First-principles data

| crystal | symmetry | system | lab value | functional | result |
|---|---|---|---|---|---|
| Se5Sn6 | C2/m | - | - | r2SCAN | a 7.099 angstrom; lattice parameter b 13.20 angstrom; unit cell dimension c 7.017 angstrom; crystal density 6.077 g cm⁻³; average nearest-neighbour interatomic distance 2.831 angstrom; β angle of the conventional unit cell 113.0 ° |
| Ir4MgY | F-43m | Pt substituting for Ir, Pt doping level: 25% | - | r2SCAN | a 7.457 angstrom; mean distance between the dopant and its 6 nearest neighbours 2.641 angstrom; relative change in mean atomic volume 0.895 % |
| LiO4Rb2V | Cmc21 | - | a = 5.879, b = 11.701, c = 7.933 Å (diffraction, on the paper's own axes) | r2SCAN | a 5.858 angstrom; lattice parameter b 11.71 angstrom; unit cell dimension c 7.868 angstrom |
| Ca2Pd6Sb | C2/m | - | - | r2SCAN | a 9.892 angstrom; lattice parameter b 5.683 angstrom; unit cell dimension c 6.301 angstrom; crystal density 8.135 g cm⁻³; average nearest-neighbour interatomic distance 2.680 angstrom; β angle of the conventional unit cell 104.4 ° |